r2SCAN+rVV10 predicts that NaLi2P in Fm-3m has a calculated E_g^dir of 3.12 eV.

DFT-HSE06 predicts that In3CuSe5 in P1 has a calculated E_g^dir of 1.19 eV.

DFT-r2SCAN gives Ta2SrSi4O14 in Cmm2 a calculated E_g^dir of 4.33 eV.

r2SCAN+rVV10 predicts that CsBeBr3 in R3m has a calculated E_g^dir of 5.10 eV.

DFT-HSE06 gives ordered CsHg0.75Zn0.25GaTe3 in C2/c a calculated E_g^dir of 1.81 eV.

DFT-HSE06 gives CdAsP in P4122 a calculated E_g^dir of 1.17 eV.

DFT-HSE06 predicts that Cu2Cs6Si2PoTe7 in P21 has a calculated E_g^dir of 2.14 eV, a calculated density of 4.61 g cm⁻³ and a decomposition energy ΔE_d (compound minus competing phases) of 29 meV/atom.

DFT-HSE06 gives Mg6TiO8 in Fm-3m a calculated E_g^dir of 5.51 eV.

DFT-HSE06 gives GaSbSeS2 in Cmc21 a calculated E_g^dir of 2.19 eV.

r2SCAN+U gives Sr2NbVO6 in I4/m a calculated E_g^dir of 0.63 eV and a calculated E_g^SOC of 0.53 eV.

DFT-HSE06 predicts that Sc2Sn3Te6 in C2/m has a calculated E_g^dir of 0.83 eV.

DFT-HSE06 predicts that SiPS in Pnma has a calculated E_g^dir of 1.67 eV.

DFT-HSE06 gives Zn3LaSrNaO6 in Pna21 a calculated E_g^dir of 3.71 eV.

DFT-HSE06 predicts that ordered WSe0.5S1.5 in P-6m2 has a calculated E_g^dir of 1.39 eV.

DFT-r2SCAN gives indium(III) nitride (InN) in P42/mnm a calculated E_g^dir of 0.14 eV. In the lab, InN (P63mc) shows a band gap of 0.7 eV (approximate).

HSEsol predicts that ScMgNaTeSe2 in R3m has a calculated E_g^dir of 2.25 eV, a calculated density of 4.11 g cm⁻³ and a decomposition energy ΔE_d (compound minus competing phases) of 36 meV/atom.

r2SCAN+rVV10 gives Ga2Cs3Sb3 in P-62m a calculated E_g^dir of 0.65 eV.

DFT-HSE06 predicts that CdAg2SiTe4 in I-4 has a calculated E_g^dir of 1.44 eV.

DFT-HSE06 gives YSbO3 in R-3 a calculated E_g^dir of 4.74 eV.

DFT-HSE06 predicts that ScYLi2C2 in P-4m2 has a calculated E_g^dir of 1.27 eV.

DFT-r2SCAN gives LaMg2TaN4 in I-42m a calculated E_g^dir of 3.38 eV.

DFT-HSE06 predicts that ordered CsRbAgIn2.5Ga0.5Te6 in C2/c has a calculated E_g^dir of 1.91 eV.

DFT-HSE06 gives cadmium silicon arsenide (CdSiAs2) in P-42c a calculated E_g^dir of 0.62 eV. Experimentally, CdSiAs2 (I-42d) has a band gap of 1.6 eV.

DFT-r2SCAN gives BaLa3LuSi3O13 in P21 a calculated E_g^dir of 5.05 eV.

HSE06+D3 gives TaW5ReS22 in P1 a calculated E_g^dir of 2.14 eV, a calculated E_g^SOC of 1.88 eV, a calculated density of 5.53 g cm⁻³ and a decomposition energy ΔE_d (compound minus competing phases) of 37 meV/atom.

r2SCAN+rVV10 predicts that ThSrP2 in I41/amd has a calculated E_g^dir of 0.46 eV.

DFT-HSE06 gives Ta2Hf2O9 in P2/m a calculated E_g^dir of 4.98 eV and a calculated E_g^SOC of 4.18 eV.

DFT-HSE06 predicts that SnHfO3 in R3m has a calculated E_g^dir of 3.74 eV and a calculated E_g^SOC of 3.72 eV.

DFT-HSE06 gives orthorhombic silicon disulfide in Ibam a calculated E_g^dir of 4.21 eV.

DFT-HSE06 predicts that BePtS in Pca21 has a calculated E_g^dir of 0.50 eV, a calculated density of 6.89 g cm⁻³ and a decomposition energy ΔE_d (compound minus competing phases) of 502 meV/atom.

HSE06+D3 predicts that MgAs2Cl2 in R-3m has a calculated E_g^dir of 2.76 eV, a calculated density of 3.55 g cm⁻³ and a decomposition energy ΔE_d (compound minus competing phases) of 46 meV/atom.

r2SCANh predicts that GeSb2O5 in Cmc21 has a calculated E_g^dir of 3.61 eV and a calculated density of 5.72 g cm⁻³.